Relaxed structures from a DFT study of Na on Ge's site in GeSi (F-43m)

They can include metastable forms and reference structures, such as a clean host or a free molecule. Learned potentials proposed many of the starting structures, and made any amorphous part.

A periodic cell (Ge26NaSi27, charge +1), relaxed in r2SCAN with forces of up to 0.12 eV/Å left:
54
Lattice="-8.3202 0 8.3202 0 8.3202 8.3202 -8.3202 8.3202 0" pbc="T T T"
Ge -2.739 2.781 0.121
Ge -5.492 5.474 0.051
Ge -5.649 8.256 2.67
Ge -5.48 2.759 2.829
Ge -8.274 5.448 2.85
Ge -2.735 5.556 2.82
Ge -11.047 8.326 2.833
Ge -8.297 11.051 2.761
Si -4.104 4.162 4.205
Si -6.915 6.896 4.187
Si -9.66 9.71 4.21
Ge -5.548 11.068 5.525
Ge -8.172 2.765 5.587
Ge -11.048 5.543 5.596
Ge -5.489 5.553 5.577
Ge -13.797 8.327 5.584
Ge -8.279 8.3 5.574
Ge -11.043 11.101 5.589
Si -4.133 6.979 6.949
Si -6.872 4.187 6.977
Si -9.669 6.939 6.966
Si -12.422 9.71 6.973
Si -6.912 9.71 6.952
Si -9.664 12.489 6.972
Ge -8.288 5.55 8.345
Ge -5.525 8.335 8.345
Ge -13.868 11.048 8.34
Ge -8.287 11.09 8.349
Ge -11.064 13.893 8.322
Ge -11.06 8.302 8.354
Si -15.353 9.598 9.601
Si -12.449 6.904 9.722
Si -6.907 6.945 9.724
Si -9.684 9.709 9.723
Si -12.476 12.477 9.726
Si -9.661 4.185 9.754
Si -4.128 9.677 9.756
Si -6.888 12.435 9.752
Si -9.705 15.096 9.905
Ge -8.287 8.334 11.107
Ge -11.114 11.059 11.091
Ge -13.851 13.872 11.105
Si -12.608 9.656 12.354
Si -9.685 6.98 12.499
Si -6.868 9.674 12.499
Si -15.236 12.479 12.478
Si -12.442 15.202 12.51
Si -9.743 12.357 12.593
Ge -11.183 8.369 13.769
Ge -8.316 5.575 13.892
Si -10.396 10.507 14.544
Si -12.401 12.39 15.229
Si -15.069 15.12 15.245
Na -9.052 8.528 15.986

A periodic cell (Ge26NaSi27, charge +1, atomic moments summing to 0.9 μB), relaxed in r2SCAN with forces of up to 0.22 eV/Å left:
54
Lattice="-8.3202 0 8.3202 0 8.3202 8.3202 -8.3202 8.3202 0" pbc="T T T"
Ge -5.574 5.55 0.059
Ge -5.594 8.274 2.743
Ge -5.477 2.746 2.796
Ge -2.746 5.535 2.793
Ge -11.037 8.329 2.789
Ge -8.306 11.07 2.771
Ge -8.284 5.461 2.862
Si -4.111 4.146 4.186
Si -6.915 6.901 4.199
Si -9.667 9.701 4.193
Ge -8.141 2.756 5.566
Ge -11.078 5.534 5.596
Ge -5.484 5.542 5.57
Ge -13.828 8.305 5.592
Ge -8.292 8.3 5.571
Ge -11.054 11.081 5.574
Ge -5.546 11.081 5.55
Ge -8.297 13.855 5.561
Si -6.868 4.188 6.981
Si -9.684 6.932 6.959
Si -4.12 6.946 6.962
Si -12.435 9.693 6.956
Si -6.917 9.701 6.95
Si -9.669 12.462 6.955
Ge -11.122 2.842 8.34
Ge -8.291 5.552 8.336
Ge -5.523 8.319 8.327
Ge -13.842 11.054 8.336
Ge -8.291 11.081 8.348
Ge -11.061 13.847 8.333
Ge -11.075 8.296 8.35
Si -9.673 4.168 9.715
Si -12.464 6.913 9.73
Si -6.898 6.933 9.716
Si -15.261 9.666 9.702
Si -9.682 9.691 9.717
Si -4.117 9.682 9.703
Si -12.47 12.455 9.736
Si -6.905 12.438 9.759
Si -9.711 15.091 9.858
Ge -8.289 8.31 11.095
Ge -11.092 11.048 11.101
Ge -13.845 13.862 11.101
Si -12.55 9.675 12.426
Si -9.669 6.93 12.481
Si -6.859 9.654 12.469
Si -15.234 12.466 12.47
Si -12.443 15.214 12.495
Si -9.729 12.373 12.579
Ge -11.138 8.3 13.783
Si -10.309 10.411 14.537
Si -12.53 12.509 15.275
Si -15.211 15.196 15.267
Na -8.951 8.691 16.159

A periodic cell (Ge26NaSi27, atomic moments summing to 0.4 μB), relaxed in r2SCAN with forces of up to 0.19 eV/Å left:
54
Lattice="-8.3202 0 8.3202 0 8.3202 8.3202 -8.3202 8.3202 0" pbc="T T T"
Ge -5.534 5.514 0.044
Ge -2.774 2.789 0.086
Ge -5.602 8.293 2.717
Ge -5.489 2.746 2.821
Ge -8.284 5.487 2.816
Ge -2.74 5.543 2.811
Ge -11.034 8.311 2.803
Ge -8.288 11.057 2.773
Si -4.112 4.149 4.199
Si -6.905 6.9 4.173
Si -9.662 9.695 4.199
Ge -2.817 8.312 5.493
Ge -8.206 2.761 5.559
Ge -11.054 5.522 5.593
Ge -5.498 5.542 5.574
Ge -13.825 8.306 5.601
Ge -8.279 8.29 5.569
Ge -11.048 11.083 5.582
Ge -5.525 11.063 5.555
Ge -8.291 13.864 5.575
Si -6.885 4.162 6.959
Si -9.675 6.927 6.96
Si -4.129 6.94 6.957
Si -12.432 9.696 6.97
Si -6.91 9.695 6.954
Si -9.664 12.466 6.968
Ge -8.291 5.532 8.339
Ge -5.521 8.313 8.346
Ge -13.858 11.053 8.345
Ge -11.061 13.86 8.339
Ge -11.065 8.29 8.356
Ge -8.278 11.08 8.355
Si -15.32 9.61 9.636
Si -9.675 4.162 9.742
Si -12.464 6.906 9.733
Si -6.905 6.92 9.728
Si -9.676 9.693 9.722
Si -4.128 9.674 9.748
Si -12.468 12.453 9.735
Si -6.889 12.45 9.757
Si -9.661 15.154 9.797
Ge -8.286 8.311 11.114
Ge -11.082 11.054 11.103
Ge -13.839 13.856 11.116
Si -12.535 9.66 12.421
Si -9.678 6.937 12.504
Si -6.872 9.668 12.502
Si -15.224 12.455 12.49
Si -12.435 15.206 12.517
Si -9.706 12.389 12.554
Si -10.498 10.549 14.447
Si -12.448 12.435 15.273
Si -15.193 15.193 15.306
Na -8.997 8.777 16.002

A periodic cell (Ge26NaSi27, charge +1), relaxed in r2SCAN with forces of up to 0.15 eV/Å left:
54
Lattice="-8.3202 0 8.3202 0 8.3202 8.3202 -8.3202 8.3202 0" pbc="T T T"
Ge -2.721 2.738 0.214
Ge -8.235 5.534 2.75
Ge -5.626 8.261 2.662
Ge -2.75 5.565 2.838
Ge -11.067 8.338 2.846
Ge -8.3 11.06 2.787
Ge -5.53 2.764 2.855
Si -4.132 4.167 4.21
Si -6.91 6.923 4.176
Si -9.683 9.724 4.223
Ge -8.288 2.843 5.535
Ge -11.028 5.557 5.541
Ge -5.56 11.056 5.511
Ge -5.52 5.556 5.578
Ge -13.839 8.321 5.586
Ge -8.293 8.308 5.566
Ge -11.074 11.106 5.598
Ge -8.317 13.881 5.565
Si -4.163 6.985 6.946
Si -6.93 9.716 6.946
Si -6.924 4.188 6.958
Si -9.684 6.946 6.953
Si -12.456 9.705 6.971
Si -9.681 12.494 6.968
Ge -5.59 2.733 8.318
Ge -8.31 5.561 8.346
Ge -2.75 5.595 8.306
Ge -11.076 8.306 8.346
Ge -5.55 8.343 8.348
Ge -8.302 11.095 8.343
Ge -5.422 13.737 8.316
Si -15.365 9.613 9.647
Si -12.451 6.887 9.703
Si -6.934 6.957 9.728
Si -9.703 9.718 9.716
Si -6.869 12.441 9.712
Si -12.502 12.481 9.707
Si -9.661 4.201 9.783
Si -4.177 9.675 9.794
Si -9.722 15.187 9.846
Ge -5.548 5.556 11.092
Ge -8.316 8.344 11.112
Ge -11.113 11.093 11.08
Si -12.594 9.671 12.348
Si -9.691 12.49 12.44
Si -9.694 6.985 12.517
Si -6.933 9.691 12.53
Si -15.241 12.49 12.485
Si -12.475 15.213 12.508
Ge -11.202 8.37 13.787
Si -10.464 10.503 14.608
Si -12.271 12.279 15.144
Si -15.055 15.063 15.259
Na -8.874 8.601 15.878

A periodic cell (Ge26NaSi27, charge +1), relaxed in r2SCAN:
54
Lattice="-8.3202 0 8.3202 0 8.3202 8.3202 -8.3202 8.3202 0" pbc="T T T"
Ge -2.726 2.748 0.241
Ge -8.235 5.558 2.74
Ge -5.614 8.267 2.686
Ge -2.763 5.576 2.846
Ge -11.064 8.339 2.846
Ge -8.302 11.073 2.811
Ge -5.544 2.778 2.861
Si -4.141 4.174 4.221
Si -6.916 6.934 4.184
Si -9.69 9.729 4.231
Ge -8.311 2.865 5.528
Ge -11.03 5.562 5.534
Ge -5.564 11.054 5.518
Ge -5.533 5.563 5.585
Ge -13.857 8.325 5.59
Ge -8.3 8.315 5.579
Ge -11.089 11.102 5.609
Ge -8.323 13.878 5.571
Si -6.936 4.192 6.964
Si -9.694 6.948 6.961
Si -4.168 6.984 6.953
Si -12.48 9.709 6.983
Si -6.934 9.719 6.958
Si -9.692 12.496 6.973
Ge -5.604 2.743 8.331
Ge -2.747 5.608 8.314
Ge -8.311 11.099 8.35
Ge -8.319 5.563 8.356
Ge -11.088 8.311 8.35
Ge -5.545 8.348 8.358
Si -12.463 6.894 9.705
Si -6.935 6.96 9.733
Si -15.343 9.643 9.703
Si -9.713 9.722 9.721
Si -12.502 12.49 9.707
Si -6.876 12.454 9.708
Si -9.665 4.209 9.805
Si -4.183 9.686 9.814
Si -9.707 15.225 9.824
Ge -5.55 5.558 11.098
Ge -8.323 8.345 11.116
Ge -11.117 11.103 11.083
Si -12.581 9.677 12.366
Si -9.685 12.515 12.42
Si -9.697 6.988 12.526
Si -6.949 9.703 12.534
Si -15.243 12.497 12.499
Si -12.48 15.228 12.511
Ge -11.198 8.372 13.808
Si -10.452 10.484 14.658
Si -12.25 12.261 15.133
Si -15.048 15.04 15.247
Na -8.768 8.653 15.863
Ge -13.74 13.739 16.634

A periodic cell (Ge26NaSi27, atomic moments summing to 0.4 μB), relaxed in r2SCAN with forces of up to 0.11 eV/Å left:
54
Lattice="-8.3202 0 8.3202 0 8.3202 8.3202 -8.3202 8.3202 0" pbc="T T T"
Ge -0.198 2.725 2.728
Ge -2.829 5.56 2.75
Ge -5.501 8.341 2.854
Si -4.219 4.161 4.121
Si -6.967 6.944 4.137
Si -9.814 9.658 4.152
Ge -8.323 13.748 5.44
Ge -2.853 2.758 5.517
Ge -5.583 5.552 5.521
Ge -8.361 8.319 5.525
Ge -2.682 8.292 5.623
Ge -5.533 11.043 5.558
Si -6.976 4.163 6.898
Si -9.743 6.93 6.914
Si -4.166 6.917 6.906
Si -12.535 9.685 6.914
Si -6.964 9.694 6.922
Si -9.727 12.447 6.871
Ge -5.534 2.837 8.269
Ge -8.356 5.537 8.301
Ge -2.742 5.542 8.258
Ge -11.125 8.324 8.301
Ge -5.571 8.294 8.287
Ge -2.781 11.04 8.272
Ge -8.356 11.083 8.295
Ge -5.581 13.866 8.303
Na -15.889 8.658 8.892
Si -9.791 4.173 9.66
Si -6.962 6.928 9.678
Si -12.526 6.96 9.687
Si -9.733 9.704 9.696
Si -4.209 9.712 9.67
Si -12.446 12.481 9.666
Si -6.979 12.485 9.681
Si -9.755 15.242 9.655
Si -14.582 10.51 10.469
Ge -5.554 5.531 11.026
Ge -2.841 8.298 11.038
Ge -8.354 8.296 11.073
Ge -11.11 11.077 11.102
Ge -5.604 11.084 11.062
Ge -8.362 13.882 11.062
Si -15.178 12.285 12.297
Si -9.716 6.897 12.469
Si -6.992 9.71 12.46
Si -9.714 12.462 12.481
Si -12.53 15.218 12.456
Si -12.388 9.652 12.57
Ge -5.612 8.316 13.845
Ge -11.122 13.855 13.844
Ge -8.378 11.045 13.899
Si -15.281 15.085 15.09
Si -12.49 12.466 15.243
Si -9.607 9.575 15.382

A periodic cell (Ge26NaSi27, atomic moments summing to 0.4 μB), relaxed in r2SCAN with forces of up to 0.17 eV/Å left:
54
Lattice="-8.3202 0 8.3202 0 8.3202 8.3202 -8.3202 8.3202 0" pbc="T T T"
Ge -5.567 2.865 2.79
Ge -2.866 0.126 2.869
Ge -8.338 5.563 2.87
Si -4.18 4.263 4.182
Si -6.937 7.033 4.158
Si -9.718 9.787 4.204
Ge -5.525 0.182 5.53
Ge -2.787 2.872 5.574
Ge -11.093 5.548 5.6
Ge -5.565 5.642 5.568
Ge -8.343 8.369 5.568
Ge -8.35 2.77 5.657
Si -6.939 4.229 6.938
Si -4.154 7.036 6.937
Si -6.944 9.76 6.947
Si -9.72 6.98 6.957
Si -12.472 9.807 6.986
Si -9.705 12.56 6.976
Ge -11.014 2.741 8.343
Ge -5.647 2.778 8.348
Ge -8.341 5.582 8.344
Ge -2.862 5.574 8.34
Ge -11.107 8.367 8.336
Ge -5.566 8.367 8.344
Ge -8.336 11.137 8.338
Na -8.225 15.589 8.307
Ge -13.791 5.549 8.35
Si -15.509 9.633 9.489
Si -9.747 4.223 9.743
Si -12.52 7.037 9.743
Si -6.955 6.98 9.723
Si -9.727 9.761 9.731
Si -4.198 9.785 9.715
Si -12.549 12.45 9.735
Si -6.971 12.554 9.71
Si -10.094 15.038 10.107
Ge -8.347 2.755 11.029
Ge -13.975 8.476 11.024
Ge -11.113 5.64 11.115
Ge -5.597 5.553 11.1
Ge -8.332 8.369 11.111
Ge -11.128 11.11 11.137
Si -15.289 12.428 12.442
Si -9.742 7.038 12.521
Si -12.494 9.688 12.509
Si -6.982 9.807 12.479
Si -12.534 15.223 12.542
Si -9.721 12.446 12.557
Ge -8.345 5.558 13.794
Ge -13.862 11.117 13.869
Ge -11.009 8.475 13.989
Si -14.772 14.914 14.776
Si -12.43 12.423 15.299
Si -9.455 9.613 15.53

A periodic cell (Ge63NaSi64, charge +1), relaxed in r2SCAN:
128
Lattice="-11.0936 0 11.0936 0 11.0936 11.0936 -11.0936 11.0936 0" pbc="T T T"
Ge -8.298 8.289 0.043
Ge -2.807 2.789 0.062
Ge -8.351 11.073 2.747
Ge -11.089 13.814 2.74
Ge -2.78 5.533 2.774
Ge -11.056 8.284 2.802
Ge -5.541 8.289 2.775
Ge -13.871 11.094 2.784
Si -4.162 4.142 4.157
Si -6.934 6.913 4.162
Si -9.696 9.694 4.183
Si -12.477 12.471 4.168
Ge -5.548 5.525 5.547
Ge -0.022 5.528 5.535
Ge -2.785 8.31 5.544
Ge -5.604 11.069 5.494
Ge -8.339 13.848 5.535
Ge -13.873 13.853 5.547
Ge -8.322 8.288 5.555
Ge -11.1 11.075 5.552
Si -6.937 4.143 6.933
Si -9.721 6.911 6.928
Si -4.165 6.922 6.931
Si -12.486 9.691 6.936
Si -6.947 9.692 6.925
Si -15.256 12.463 6.933
Si -9.715 12.467 6.935
Si -12.488 15.239 6.934
Ge -11.022 2.788 8.287
Ge -8.32 5.534 8.315
Ge -2.781 5.534 8.315
Ge -11.1 8.299 8.316
Ge -5.55 8.31 8.311
Ge -0.016 8.32 8.323
Ge -19.405 11.092 8.32
Ge -13.873 11.075 8.319
Ge -8.332 11.071 8.315
Ge -2.845 11.064 8.251
Ge -5.562 13.843 8.31
Ge -16.642 13.854 8.316
Ge -11.102 13.853 8.318
Ge -8.336 16.628 8.317
Si -9.694 4.157 9.718
Si -12.49 6.919 9.698
Si -6.941 6.929 9.697
Si -15.255 9.691 9.706
Si -9.721 9.693 9.702
Si -4.179 9.703 9.708
Si -18.021 12.47 9.711
Si -12.489 12.468 9.701
Si -6.956 12.47 9.696
Si -15.256 15.24 9.703
Si -9.716 15.238 9.705
Si -12.484 18.008 9.707
Ge -11.104 5.533 11.085
Ge -5.563 5.527 11.074
Ge -13.873 8.298 11.089
Ge -8.334 8.303 11.083
Ge -2.776 8.316 11.082
Ge -16.639 11.075 11.092
Ge -11.105 11.081 11.086
Ge -5.569 11.086 11.087
Ge -19.449 13.813 11.1
Ge -13.873 13.852 11.088
Ge -8.331 13.852 11.092
Ge -11.099 16.624 11.093
Ge -5.571 16.633 11.089
Si -20.852 12.364 12.431
Si -12.471 4.155 12.492
Si -15.261 6.912 12.469
Si -9.717 6.919 12.471
Si -18.009 9.695 12.495
Si -12.488 9.692 12.47
Si -6.952 9.694 12.467
Si -15.255 12.467 12.476
Si -9.719 12.466 12.471
Si -4.183 12.454 12.488
Si -18.044 15.228 12.476
Si -12.487 15.236 12.475
Si -6.941 15.24 12.474
Si -15.277 18.002 12.484
Si -9.701 17.986 12.489
Si -12.529 20.677 12.604
Ge -8.336 5.524 13.854
Ge -11.106 8.302 13.855
Ge -5.569 8.304 13.852
Ge -13.874 11.072 13.859
Ge -8.335 11.076 13.856
Ge -16.654 13.848 13.854
Ge -11.098 13.852 13.861
Ge -5.557 13.854 13.867
Ge -13.873 16.626 13.856
Ge -8.314 16.607 13.878
Si -12.492 6.928 15.248
Si -15.266 9.694 15.244
Si -9.723 9.693 15.238
Si -18.063 12.466 15.222
Si -12.494 12.47 15.237
Si -6.951 12.468 15.238
Si -20.811 15.23 15.24
Si -15.265 15.235 15.247
Si -18.04 18 15.246
Si -9.72 15.24 15.252
Si -12.497 18.004 15.259
Si -15.276 20.763 15.254
Ge -8.341 8.303 16.625
Ge -11.103 11.084 16.622
Ge -5.558 11.097 16.632
Ge -13.881 13.842 16.633
Ge -8.321 13.855 16.632
Ge -16.649 16.624 16.637
Ge -11.106 16.628 16.627
Ge -13.874 19.402 16.64
Si -12.484 9.703 18.011
Si -15.32 12.453 17.965
Si -9.696 12.451 18.003
Si -18.041 15.235 18.018
Si -12.491 15.227 18.023
Si -20.806 18.004 18.011
Si -15.258 18.004 18.027
Si -18.031 20.762 18.007
Ge -13.871 16.614 19.417
Ge -16.645 19.403 19.411
Si -13.184 13.201 20.087
Si -15.273 15.235 20.796
Si -18.029 18.008 20.786
Si -20.686 20.686 20.76
Na -11.719 11.411 21.584

A periodic cell (Ge63NaSi64, atomic moments summing to 0.4 μB), relaxed in r2SCAN:
128
Lattice="-11.0936 0 11.0936 0 11.0936 11.0936 -11.0936 11.0936 0" pbc="T T T"
Ge -2.817 2.809 0.05
Ge -2.778 5.545 2.773
Ge -11.075 8.305 2.772
Ge -5.546 8.306 2.777
Ge -8.33 11.075 2.765
Ge -11.086 13.857 2.771
Si -4.164 4.153 4.154
Si -6.935 6.923 4.162
Si -9.703 9.694 4.168
Si -12.477 12.47 4.155
Ge -2.781 2.761 5.537
Ge -5.549 5.536 5.548
Ge -0.014 5.542 5.544
Ge -2.779 8.318 5.544
Ge -11.094 11.084 5.545
Ge -5.576 11.091 5.523
Ge -8.325 13.857 5.542
Ge -8.321 8.303 5.553
Si -6.941 4.152 6.932
Si -9.717 6.921 6.923
Si -4.165 6.932 6.931
Si -12.48 9.702 6.936
Si -6.94 9.704 6.922
Si -15.259 12.473 6.933
Si -9.711 12.474 6.933
Si -12.488 15.24 6.927
Ge -11.032 2.802 8.284
Ge -5.56 2.76 8.318
Ge -8.32 5.546 8.318
Ge -2.786 5.53 8.31
Ge -11.093 8.308 8.318
Ge -5.551 8.319 8.315
Ge -2.808 11.05 8.286
Ge -13.872 11.086 8.318
Ge -8.325 11.083 8.316
Ge -5.546 13.849 8.322
Ge -11.098 13.86 8.318
Ge -8.323 16.633 8.319
Ge -11.093 19.403 8.326
Si -9.694 4.164 9.713
Si -12.489 6.932 9.7
Si -6.938 6.936 9.699
Si -15.255 9.702 9.709
Si -9.714 9.704 9.703
Si -4.166 9.694 9.711
Si -18.037 12.466 9.712
Si -12.488 12.476 9.703
Si -6.946 12.476 9.702
Si -15.263 15.24 9.702
Si -9.71 15.244 9.706
Si -12.488 18.005 9.698
Ge -11.102 5.542 11.087
Ge -5.552 5.541 11.082
Ge -13.872 8.308 11.095
Ge -8.329 8.312 11.087
Ge -16.645 11.082 11.096
Ge -11.101 11.088 11.089
Ge -5.554 11.089 11.089
Ge -19.421 13.852 11.103
Ge -13.873 13.858 11.091
Ge -8.322 13.859 11.096
Ge -11.096 16.63 11.093
Ge -5.576 16.649 11.089
Ge -13.859 19.405 11.092
Ge -8.333 19.406 11.11
Si -12.479 4.162 12.49
Si -15.267 6.924 12.475
Si -9.715 6.928 12.475
Si -18.024 9.694 12.485
Si -12.487 9.702 12.474
Si -6.943 9.703 12.472
Si -20.793 12.457 12.497
Si -15.256 12.472 12.479
Si -9.713 12.475 12.475
Si -4.165 12.464 12.488
Si -12.483 15.242 12.479
Si -18.03 15.25 12.485
Si -6.934 15.25 12.477
Si -15.263 18.011 12.484
Si -9.697 17.995 12.491
Si -12.434 20.74 12.471
Ge -13.827 22.176 13.83
Ge -8.327 5.544 13.864
Ge -11.103 8.312 13.861
Ge -5.552 8.316 13.857
Ge -13.873 11.081 13.865
Ge -8.328 11.085 13.862
Ge -16.648 13.855 13.864
Ge -11.093 13.858 13.867
Ge -5.549 13.855 13.865
Ge -13.87 16.633 13.865
Ge -8.315 16.612 13.879
Si -9.717 9.702 15.247
Si -18.047 12.467 15.237
Si -12.486 12.475 15.242
Si -6.945 12.478 15.243
Si -12.484 18.023 15.246
Si -15.249 20.783 15.242
Si -12.491 6.934 15.25
Si -15.267 9.704 15.252
Si -15.254 15.238 15.256
Si -20.801 15.252 15.257
Si -9.716 15.25 15.26
Si -18.028 18.019 15.255
Ge -8.331 8.315 16.637
Ge -11.1 11.089 16.636
Ge -5.554 11.099 16.634
Ge -13.869 13.844 16.642
Ge -8.323 13.855 16.638
Ge -16.639 16.633 16.642
Ge -11.108 16.641 16.624
Ge -13.864 19.412 16.636
Si -12.477 9.693 18.023
Si -15.276 12.452 18.007
Si -9.695 12.461 18.022
Si -18.026 15.24 18.028
Si -12.483 15.24 18.026
Si -20.8 18.009 18.02
Si -15.252 18.022 18.029
Si -18.038 20.781 18.032
Ge -13.869 16.627 19.416
Ge -16.646 19.411 19.417
Ge -19.452 22.17 19.453
Si -13.269 13.28 20.002
Si -15.273 15.257 20.806
Si -18.043 18.03 20.799
Si -20.828 20.752 20.852
Na -11.684 11.68 21.621

A periodic cell (Ge63NaSi64, charge +1), relaxed in r2SCAN with forces of up to 0.10 eV/Å left:
128
Lattice="-11.0936 0 11.0936 0 11.0936 11.0936 -11.0936 11.0936 0" pbc="T T T"
Ge -2.785 5.523 2.763
Ge -5.548 8.297 2.776
Ge -8.299 11.044 2.796
Ge -11.103 13.844 2.768
Si -4.171 4.137 4.148
Si -6.939 6.91 4.155
Si -9.71 9.68 4.176
Si -12.493 12.46 4.153
Ge -2.785 2.755 5.535
Ge -5.553 5.524 5.539
Ge -0.023 5.531 5.54
Ge -8.319 8.292 5.549
Ge -2.785 8.295 5.537
Ge -11.106 11.075 5.537
Ge -5.569 11.074 5.532
Ge -8.347 13.849 5.532
Si -6.94 4.136 6.925
Si -9.715 6.916 6.929
Si -4.167 6.911 6.926
Si -12.495 9.693 6.923
Si -6.94 9.687 6.929
Si -15.261 12.462 6.924
Si -9.725 12.461 6.926
Si -12.495 15.233 6.923
Ge -11.058 2.812 8.246
Ge -8.326 5.524 8.309
Ge -2.785 5.523 8.31
Ge -11.109 8.303 8.304
Ge -5.557 8.294 8.311
Ge -2.827 11.012 8.265
Ge -13.878 11.076 8.312
Ge -8.336 11.071 8.305
Ge -16.648 13.845 8.311
Ge -11.109 13.849 8.309
Ge -5.579 13.857 8.312
Ge -8.346 16.625 8.312
Ge -11.094 19.388 8.316
Si -9.713 4.156 9.715
Si -12.499 6.928 9.692
Si -6.949 6.918 9.7
Si -15.268 9.691 9.693
Si -9.726 9.692 9.692
Si -4.191 9.678 9.72
Si -18.032 12.454 9.693
Si -12.492 12.463 9.697
Si -6.961 12.463 9.694
Si -15.264 15.234 9.696
Si -9.728 15.235 9.699
Si -12.488 18 9.693
Ge -11.108 5.546 11.077
Ge -5.556 5.532 11.074
Ge -13.886 8.305 11.082
Ge -8.342 8.304 11.077
Ge -16.646 11.076 11.086
Ge -11.108 11.077 11.084
Ge -5.578 11.078 11.081
Ge -19.416 13.84 11.082
Ge -13.88 13.849 11.082
Ge -8.34 13.85 11.083
Ge -2.854 13.918 11.107
Ge -11.108 16.621 11.089
Ge -5.591 16.656 11.099
Ge -13.868 19.388 11.082
Ge -8.323 19.388 11.105
Si -12.474 4.154 12.466
Si -15.263 6.918 12.475
Si -9.722 6.922 12.471
Si -18.017 9.681 12.475
Si -12.497 9.691 12.466
Si -6.959 9.687 12.466
Si -4.187 12.45 12.468
Si -15.262 12.463 12.47
Si -9.725 12.464 12.469
Si -18.032 15.247 12.473
Si -12.493 15.231 12.469
Si -6.952 15.235 12.469
Si -15.275 18.005 12.475
Si -9.709 17.991 12.477
Si -20.693 12.517 12.594
Si -12.533 20.682 12.564
Ge -5.563 8.309 13.848
Ge -16.656 13.848 13.85
Ge -13.877 16.626 13.848
Ge -8.338 5.529 13.851
Ge -11.113 8.305 13.852
Ge -13.883 11.072 13.857
Ge -8.34 11.075 13.852
Ge -2.78 11.075 13.854
Ge -11.109 13.849 13.858
Ge -5.562 13.849 13.855
Ge -8.326 16.612 13.868
Ge -11.076 19.376 13.878
Si -12.491 6.914 15.239
Si -9.722 9.687 15.235
Si -12.498 12.463 15.237
Si -6.951 12.461 15.236
Si -15.273 15.243 15.237
Si -9.724 15.235 15.246
Si -20.816 15.252 15.25
Si -18.043 18.012 15.238
Si -12.502 18.009 15.245
Si -15.282 20.785 15.244
Si -15.263 9.691 15.251
Si -18.031 12.475 15.256
Ge -8.339 8.305 16.626
Ge -11.106 11.078 16.616
Ge -5.561 11.091 16.63
Ge -13.881 13.854 16.62
Ge -8.328 13.851 16.627
Ge -16.658 16.629 16.627
Ge -11.097 16.647 16.615
Ge -13.88 19.41 16.619
Si -12.467 9.674 17.999
Si -9.705 12.443 18
Si -15.29 12.482 17.998
Si -18.053 15.243 18.008
Si -12.509 15.279 17.979
Si -20.811 18.003 18.005
Si -15.276 18.028 18.008
Si -18.041 20.784 18.003
Ge -13.89 16.641 19.399
Ge -16.665 19.408 19.402
Ge -19.429 22.158 19.415
Si -12.944 12.903 20.327
Si -15.327 15.297 20.779
Si -18.051 18.017 20.782
Si -20.756 20.712 20.775
Na -11.403 11.459 21.921
